{"formula": "TaSiAs (100) surface", "sg": "P4/nmm, No. 129", "case": "3.5 Å film", "xc": "DFT-LDA", "remark": "doubtful: it includes the strain energy of another functional's geometry", "surface energy γ [J m-2]": 1.93}
{"formula": "Nb5Te4", "sg": "I4/m, No. 87", "xc": "PET-OMat-S (machine-learned potential)", "atomic volume [Å3/atom]": 22.7, "experiment": "volume = 21.63 Å³/atom (diffraction)"}
{"formula": "Si2N2O", "case": "(110) film, about 9 Å thick, with Sb for the outermost N", "xc": "DFT (PBEsol)", "mean nearest-neighbour distance [Å]": 1.752, "separation of the outermost nuclei along the surface normal [Å]": 9.993, "first-neighbor distance from a substitutional site to the film's host atoms [Å]": 2.547}
{"formula": "WS2", "sg": "P63/mmc", "case": "sheet, 2 layers", "xc": "optB88-vdW", "computed band gap Eg [eV]": 1.43, "experiment": "WS2 (single layer 1H, P63/mmc): band gap = 2.4 eV (monolayer, film)"}